Simulation summary

[r²SCAN, of the electrons alone, at long wavelengths] Pb7Sb2F20 [Imm2, No. 44]: birefringence Δn = 0.028, refractive index n = 1.772
[r²SCAN, of the electrons alone, at long wavelengths] GaVO4 [Cc, No. 9]: birefringence Δn = 0.069, refractive index n = 1.787
[r²SCANh, of the electrons alone, at long wavelengths] rhombohedral BaTiO3: birefringence Δn = 0.106, refractive index n = 2.223; vs experiment: BaTiO3 (P4mm): refractive index 2.365 (at 546 nm); BaTiO3 (tetragonal, P4mm): size of the birefringence 0.055 (single crystal, at 589 nm, 298 K, optically negative, nc < na)
[r²SCANh, of the electrons alone, at long wavelengths] scheelite-type PbWO4: birefringence Δn = 0.056, refractive index n = 2.094; vs experiment: size of the birefringence 0.08 (stolzite, at 589 nm), refractive index 2.16 (tetragonal)
[r²SCAN, of the electrons alone, at long wavelengths] LaYTi2O5S2 [P4/nmm]: birefringence Δn = 0.002, refractive index n = 2.489
[r²SCANh, of the electrons alone, at long wavelengths] LiHfO(AsO4) [Pnma]: birefringence Δn = 0.113, refractive index n = 1.795
[r²SCAN, of the electrons alone, at long wavelengths] Li2O [Fm-3m]: birefringence Δn = 0.000, refractive index n = 1.654; vs experiment: refractive index 1.644 (at 589 nm, handbook value)
[r²SCAN, of the electrons alone, at long wavelengths] CaAlO(BO3) [C2/c, No. 15]: birefringence Δn = 0.050, refractive index n = 1.596